First-principles data

[HSE06] KCuO in Cmcm: volume = 22.1 Å³ per atom; vs observed: KCuO (I-4m2): volume 19.82 Å³/atom (diffraction)
[PET-OMAD-S (machine-learned potential)] Al4N3P in Pm, no. 6, +1.5% equibiaxial strain in (001): volume = 12.8 Å³ per atom
[LDA] KHS in P21/m, -2.4% biaxial strain in the (001) plane (remark: doubtful: it relaxed to a cell whose proportions differ from the given one's by over 8%): volume = 19.7 Å³ per atom
[HSE06] CaAg2SiSTe3 in Cm, no. 8: volume = 30.0 Å³ per atom
[LDA] zinc-blende magnesium selenide in F-43m, no. 216, -1.2% equibiaxial strain in (001): volume = 25.1 Å³ per atom
[r2SCAN+rVV10] NiCu2 in P-62m, no. 189: volume = 11.0 Å³ per atom
[HSE06] Zr2BTe in R-3m, no. 166: volume = 19.3 Å³ per atom
[PBEsol] Sr2SnO4 in Pbam: volume = 14.6 Å³ per atom